Simulation summary

Task: estimate the r²SCAN result for CoNiGeSi in Pmm2 (biaxially strained by -3% in the (100) plane).
Answer: longest distance from Co to its first shell of neighbours 3.132 Å and strain normal to the (100) plane 5.666 %

Task: estimate the optB86b-vdW result for Ti5C2N3 in I4/mmm (under biaxial strain of +1% in the (110) plane, other dimensions fixed).
Answer: density of states within about 0.2 eV of the Fermi level 0.349 states/eV per atom

Task: estimate the GGA-PBEsol result for Ba2YInSe5 in Cmc21.
Answer: volume 29 Å³ per atom
Experimentally, it has a volume of 29.37 Å³/atom (153 K, diffraction).

Q: What does r²SCAN give for GaAlN2 in P4/mmm (at the lattice parameters of ScAlN2)?
A: The bulk modulus is 146 GPa.

Q: What does GGA-PBEsol give for CsPbBr2I in P4/mmm?
A: The lattice constant a is 5.881 Å, the lattice constant c is 6.283 Å, the density is 4.790 g/cm³, the mean distance to the nearest neighbour is 3.224 Å, the shortest distance from Pb to its first shell of neighbours is 2.940 Å and the longest distance from Pb to its first shell of neighbours is 3.141 Å.

Q: What does SevenNet-0 (machine-learned potential) give for W2GeSi3 in Cmmm ([100] axis strained uniaxially by -2%)?
A: The energy relative to the unstrained cell is 2.256 meV/atom and the uniaxial stress, positive in tension is -2.591 GPa.

Q: What does DFT-LDA give for β-NiZn in Pm-3m (remark: without LO-TO splitting)?
A: The highest zone-center phonon is 260 cm⁻¹.

Q: What does HSE give for cuprite Cu2O?
A: The calculated band gap is 2.1 eV.
As measured, it has a band gap of 2.1 eV (cuprite).

Task: estimate the GGA-PBE result for Sr2NbAgO6 in Fm-3m.
Answer: density of states within about 0.2 eV of the Fermi level 0.271 states/eV per atom

Task: estimate the r²SCAN result for In2AlBZrO6 in R3m.
Answer: electron effective mass 0.93 electron masses

Task: estimate the GGA-PBE result for YLuO3 in P3m1 (biaxially strained by +1% in the (11-20) plane).
Answer: energy relative to the unstrained cell 1.436 meV/atom and mean in-plane stress, positive in tension 1.929 GPa

Task: estimate the MACE-MPA-0 (machine-learned potential) result for BaCdC2O6 in R-3m.
Answer: formation energy -1.9 eV per atom